Within r2SCAN, DyPd2Ga3 in P6/mmm is found to have an average volume per atom of 17.2 Å³ per atom.

Within r²SCAN+rVV10, tetragonal CaHgCl4 in #88 is found to have an average volume per atom of 25.1 Å³ per atom.

Within r2SCAN, LuFeNiH6 in F-43m is found to have an average volume per atom of 7.3 Å³ per atom.

Within HSE06, monoclinic InGaAl2N4 in #6 is found to have an average volume per atom of 11.8 Å³ per atom.

tetragonal Y2BiTh2O6 in #139 was studied in r2SCAN, where its average volume per atom equals 17.3 Å³ per atom.

cubic (NH4)2NaGaF6 in #225 was studied in r2SCAN, where its average volume per atom equals 8.4 Å³ per atom.

Within PBEsol, LiGe2N3 in Cmc21 is found to have an average volume per atom of 11.1 Å³ per atom.

Within r²SCAN+rVV10, half-Heusler TiRhSb is found to have an average volume per atom of 18.8 Å³ per atom.

rhombohedral Cs2K2BeP2 in #166 was studied in r²SCAN+rVV10, where its average volume per atom equals 35.6 Å³ per atom.

rhombohedral Bi2CdZnO6 in #146 was studied in vdW-DF3-opt2, where its average volume per atom equals 13.8 Å³ per atom.

As measured, AgI (P6mm) has a volume of 34.45 Å³/atom (diffraction). Within r²SCAN+rVV10, hexagonal AgI (silver(I) iodide) in #186 is found to have an average volume per atom of 31.8 Å³ per atom.

K3RhGe in P4/nmm was studied in r2SCAN, where its average volume per atom equals 43.8 Å³ per atom.

hexagonal IrB (iridium monoboride) in #187 was studied in r2SCAN, where its average volume per atom equals 10.8 Å³ per atom.

In the lab, La2Rh5B4 (Fmmm) shows a volume of 14.17 Å³/atom (diffraction). Within r2SCAN, orthorhombic La2Rh5B4 in #69 is found to have an average volume per atom of 14.3 Å³ per atom.

Within r²SCAN+rVV10, tetragonal BaAcTe4 in #99 is found to have an average volume per atom of 35.5 Å³ per atom.

Within r2SCAN, orthorhombic La3ScN4 in #65 is found to have an average volume per atom of 16.8 Å³ per atom.